rhombohedral AsIMg2 (R3m, No. 160) was studied in LDA, where its conduction-band effective mass equals 0.14 m_0.

Within SevenNet-0 (machine-learned potential), high-temperature tetragonal CuLa2O4 (+3% biaxial strain parallel to (001), zero out-of-plane strain) is found to have a strain energy per atom of 22.73 meV atom⁻¹ and a direction-averaged in-plane stress σip (positive for tension) of 8.049 GPa.

Within PET-OMat-S (machine-learned potential), tetragonal AsBiCaMn (I4/mmm, No. 139) is found to have a Hill shear modulus of 23.07 GPa, a VRH-averaged elastic modulus E of 58.89 GPa, an elastic constant C11 of 83.99 GPa, an elastic constant C12 of 23.72 GPa, an elastic constant C13 of 29.59 GPa and an elastic constant C33 of 62.90 GPa.

Within PBEsol, rhombohedral gallium aluminum arsenide (GaAl4As5) (R3m, No. 160) is found to have an E_form of -0.4 eV per atom.

monoclinic thallium indium chromium oxide (TlInCr4O9) (C2/m, No. 12) was studied in r2SCAN, where its largest single-site spin moment (m_max) equals 2.830 μ_B.

Within PBE, tetragonal Li3PS4 (I-42m, No. 121) is found to have a lowest q = 0 optical phonon frequency ν_opt (minus sign if imaginary) of 98.61 cm^-1.

Experiment gives MnTe (P63/mmc) a volume of 25.08 Å³/atom (diffraction). hexagonal manganese telluride (MnTe) (P6_3/mmc, No. 194) was studied in PBEsol, where its V/N equals 21 A^3/atom.

Within EAM (force field), tetragonal CuCo2Ni intermetallic (I4/mmm, No. 139) is found to have a lowest q = 0 optical phonon frequency ν_opt (minus sign if imaginary) of 199.1 cm^-1.